AlLu$_2$O$_6$Sc (space group C2/m) was studied in HSE06, where its lattice constant a equals 9.278 Å, its lattice constant b equals 5.366 Å, its lattice constant c equals 5.309 Å, its density equals 7.763 g/cm³, its mean distance to the nearest neighbour equals 1.975 Å and its β of the conventional cell equals 123.1 °.
MoPd$_8$ (space group I4/mmm) (biaxial ε$_∥$ = +0.75%, (001) plane) was studied in r²SCAN, where its lattice constant a equals 8.325 Å, its lattice constant c equals 3.879 Å, its density equals 11.70 g/cm³, its mean distance to the nearest neighbour equals 2.714 Å, its shortest distance from Mo to its first shell of neighbours equals 2.718 Å and its longest distance from Mo to its first shell of neighbours equals 2.734 Å.
AgBiNi$_3$Sb$_2$ (space group Cm) (uniaxial strain ∥ [001]: +0.75%) was studied in r²SCAN, where its lattice constant a equals 12.47 Å, its lattice constant b equals 4.097 Å, its lattice constant c equals 5.079 Å, its density equals 9.577 g/cm³, its mean distance to the nearest neighbour equals 2.555 Å and its shortest distance from Ag to its first shell of neighbours equals 2.678 Å.
Within r²SCAN, AlGa$_4$Ir (space group I4/mcm) (biaxial ε$_∥$ = -3.6%, (001) plane) is found to have a lattice constant a of 6.205 Å, a lattice constant c of 9.890 Å, a density of 8.689 g/cm³, a mean distance to the nearest neighbour of 2.554 Å, a shortest distance from Ir to its first shell of neighbours of 2.472 Å and a longest distance from Ir to its first shell of neighbours of 2.612 Å.
Within r2SCAN+D3(BJ), C$_3$F$_6$ (space group P$\bar{1}$) (at p = 4 GPa) is found to have a lattice constant a of 5.512 Å, a lattice constant b of 5.840 Å, a lattice constant c of 6.014 Å, a density of 2.692 g/cm³, a mean distance to the nearest neighbour of 1.323 Å and a shortest distance from F to its first shell of neighbours of 1.299 Å.
Within r²SCAN, AlAs$_3$Ga$_4$P$_2$ (space group Imm2) (biaxial ε$_∥$ = -1.2%, (010) plane) is found to have a lattice constant a of 3.903 Å, a lattice constant b of 3.978 Å, a lattice constant c of 27.53 Å, a density of 4.605 g/cm³, a mean distance to the nearest neighbour of 2.393 Å and a shortest distance from Ga to its first shell of neighbours of 2.363 Å.
Within r²SCAN, HfZrSn2S8 (space group C2/m) (+1.2% biaxial strain in the (001) plane) is found to have a lattice constant a of 12.96 Å, a lattice constant b of 7.432 Å, a lattice constant c of 7.344 Å, a density of 4.378 g/cm³, a mean distance to the nearest neighbour of 2.559 Å and a shortest distance from Sn to its first shell of neighbours of 2.566 Å.
Hf$_2$InTi$_2$ (space group Pmmm) (biaxial ε$_∥$ = +1%, (001) plane) was studied in r²SCAN, where its lattice constant a equals 3.239 Å, its lattice constant b equals 4.098 Å, its lattice constant c equals 15.32 Å, its density equals 9.271 g/cm³, its mean distance to the nearest neighbour equals 2.957 Å and its shortest distance from Hf to its first shell of neighbours equals 2.942 Å.
Within r²SCAN, AlFe$_2$Ir$_2$SnTi$_2$ (space group P$\bar{4}$m2) (uniaxial strain ∥ [110]: -1%) is found to have a lattice constant a of 4.226 Å, a lattice constant c of 6.307 Å, a density of 10.88 g/cm³, a mean distance to the nearest neighbour of 2.613 Å, a shortest distance from Fe to its first shell of neighbours of 2.604 Å and a longest distance from Fe to its first shell of neighbours of 3.290 Å.
Within r²SCAN, CdLaPS (space group R$\bar{3}$m) is found to have a lattice constant a of 4.517 Å, a lattice constant c of 34.04 Å, a density of 5.207 g/cm³ and a mean distance to the nearest neighbour of 2.741 Å.
Within HSE06, Cs2TaOBr5 (space group I4mm) is found to have a lattice constant a of 7.569 Å, a lattice constant c of 11.42 Å, a density of 4.377 g/cm³, a mean distance to the nearest neighbour of 2.682 Å, a shortest distance from Ta to its first shell of neighbours of 1.729 Å and a longest distance from Ta to its first shell of neighbours of 1.729 Å.
Within r²SCAN, BaGe$_2$Ru$_2$ (space group Fddd) is found to have a lattice constant a of 6.478 Å, a lattice constant b of 10.58 Å, a lattice constant c of 12.62 Å, a density of 7.447 g/cm³, a mean distance to the nearest neighbour of 2.606 Å and a shortest distance from Ba to its first shell of neighbours of 3.423 Å.
Within HSE06+D3, B2Br3I3 (space group Pm) (at 8 GPa) is found to have a lattice constant a of 6.051 Å, a lattice constant b of 6.083 Å, a lattice constant c of 6.152 Å, a density of 5.404 g/cm³, a mean distance to the nearest neighbour of 1.952 Å and a shortest distance from I to its first shell of neighbours of 2.067 Å.
Within r²SCAN, barium manganese tungstate (space group Fm$\bar{3}$m) (at p = 10 GPa) is found to have a lattice constant a of 8.044 Å, a density of 7.776 g/cm³, a mean distance to the nearest neighbour of 2.121 Å and a mean distance from the W site to its 6 nearest neighbours of 1.916 Å. Experiment gives Ba2MnWO6 (cubic double perovskite, Fm-3m) at ambient pressure a = 8.187 Å (2 K, neutron powder diffraction).
LaSF (space group P4/nmm) was studied in PBEsol, where its lattice constant a equals 4.005 Å, its lattice constant c equals 6.903 Å, its density equals 5.698 g/cm³, its mean distance to the nearest neighbour equals 2.671 Å, its shortest distance from La to its first shell of neighbours equals 2.557 Å and its longest distance from La to its first shell of neighbours equals 2.557 Å. In the lab, it shows a = 4.04 Å (PbFCl type, X-ray powder diffraction) and a density of 5.581 g/cm³ (tetragonal PbFCl type, X-ray density).
MgHg4Zn3S8 (space group P3m1) was studied in HSE06, where its lattice constant a equals 4.026 Å, its lattice constant c equals 26.52 Å, its density equals 5.706 g/cm³ and its mean distance to the nearest neighbour equals 2.425 Å.